Simulation summary

rhombohedral intermetallic Sr₂AuAl (R3m) (on the lattice of Sr2RhAl) was studied in MS-PBEl, where its calculated bandgap energy equals 0.0 eV.
Within PBEsol, orthorhombic intermetallic MoCo₅ (Cmmm) (on the lattice of FeCo5) is found to have a calculated bandgap energy of 0.0 eV.
tetragonal intermetallic CoCuAl₂ (I4/mmm) (-2% uniaxial strain along [110]) was studied in PBEsol, where its mean atomic volume equals 12 A^3/atom.
trigonal Ti₃S₄Te₂ (P3̄m1) (-0.75% biaxial strain in the (0001) plane) was studied in r²SCAN+D3(BJ), where its cell parameter a equals 3.484 Å, its c-axis lattice parameter equals 18.33 Å, its density equals 4.543 g cm⁻³, its mean nearest-neighbour distance equals 2.487 Å, its distance from titanium to the closest atom in its first coordination shell equals 2.380 Å and its longest Ti–X distance (X = first-shell neighbor) equals 2.440 Å.
trigonal PtTiSe₂Te₂ (P3m1) (-1.5% uniaxial strain along [1-100]) was studied in rev-vdW-DF2, where its mean atomic volume equals 24 A^3/atom.
SeO2 (P212121) was studied in PET-OMAD-S+D3(BJ) (machine-learned potential), where its mean atomic volume equals 14 A^3/atom. Experimentally, SeO2 (P42/mbc) has a volume of 14.65 Å³/atom (173 K, diffraction).
Within OFR2, tetragonal NiAgCuCa₂O₂S₂ (I4̄m2) is found to have a magnetic moment per atom of 0.0 Bohr magnetons per atom.
tetragonal La₃NiN₃ (lanthanum nickel nitride) (P4/mmm) was studied in PBEsol (remark: without LO-TO splitting), where its highest Γ-point phonon frequency equals 574 cm^-1.